Simulation summary

[r²SCAN+rVV10] Gd3RuO7 (Cmcm): V/N = 12.9 Å^3/atom [expt.: volume 13.11 Å³/atom (diffraction)]
[GW (G₀W₀@r²SCAN)] BiAs3O6 (P21), start: r²SCAN: calculated energy band gap = 4.75 eV
[DFT-r2SCAN] BaFe8Sc15S32 (R-3m) (remark: the magnetic order is undecided): maximum local magnetic moment = 3.40 μB, volume magnetization μ0M = 0.00 T, absolute spin polarisation at the Fermi level = 0.00 %, E(lowest non-FM order) − E(FM) = -16.1 meV per magnetic atom
[r²SCAN+rVV10] Cs2BiS2 (Pc): mass density = 4.66 g/cc, energy relative to competing phases = 76 meV per atom, cohesive energy per atom = 3.06 eV per atom
[DFT-r2SCAN] Ba3Y2O6 (R-3c): mean linear thermal expansion coefficient at 300 K within the full quasi-harmonic approximation (r2SCAN) = 15.0 ppm/°C, degree of cancellation of the positive thermal expansivity contribution by negative-γ phonon modes at T = 300 K (r2SCAN meta-GGA) = 0.00 %, lowest linear thermal expansion coefficient in any direction at 300 K (r2SCAN) = 9.1 ppm/°C, maximum coefficient of linear thermal expansion in any direction at 300 K (r2SCAN) = 16.0 ppm/°C
[DFT-r2SCAN] La2IrCl2(0001) surface (P-3m1) (remark: on (0001), next to Ir and La): r2SCAN activation energy for H2 dissociation from the gas phase = 1.12 eV, DFT-r2SCAN transition-state energy for bond cleavage in H2 = 1.12 eV, dissociative chemisorption energy of H2 with fragments on neighbouring sites at the r²SCAN level = -0.67 eV
[DFT-r2SCAN] Na4Hf3Ti9N16 (Pm), (10-3) surface: surface energy σ = 1.21 J/m^2
[DFT-r2SCAN] VCoB3 (Cmcm): shear modulus of elasticity = 224 GPa, modulus of elasticity in tension = 540 GPa
[RPBE] PrNiGe3(131) surface (Cmmm): energy of hydrogen adsorption with the revised Perdew–Burke–Ernzerhof (RPBE) functional = -0.01 eV, ΔE_ads(CH3) at the RPBE level = 0.84 eV, RPBE ΔΔE_ads (H − CH3) = -0.85 eV
[DD-RSH-CAM with spin-orbit coupling] BaAg2SiS4 (I-42m): calculated energy band gap = 2.59 eV [expt.: band gap 2.32 eV (powder, diffuse reflectance)]
[r²SCAN+rVV10] In4Al2S9 (P21): formation enthalpy = -0.93 eV per atom
[the study of a defect (r²SCAN, against HSE06's band edges)] Tm2YSiO5N (Cmc21), interstitial Cu: formation energy of the defect with the Fermi level at mid-gap, under growth conditions that favour it = 3.73 eV, mid-gap formation enthalpy ΔHf of the Cu interstitial (Δμ_Cu = 0 relative to the element) = 3.73 eV
[DFT-r2SCAN] PdAlSi (F-43m): bulk modulus K = 141 GPa
[DFT-PBEsol] Ru4AlSi3 (Im-3m): formation enthalpy = -0.74 eV per atom
[DFT-HSE06] In2SeS2 (R-3m): calculated minimum direct band gap = 1.40 eV, calculated Eg (with SOC) = 1.04 eV
[r²SCAN+rVV10] La6NiW2O13Cl5 (P-1) (remark: the magnetic order is undecided): net magnetic moment μ = 0.04 μ_B/atom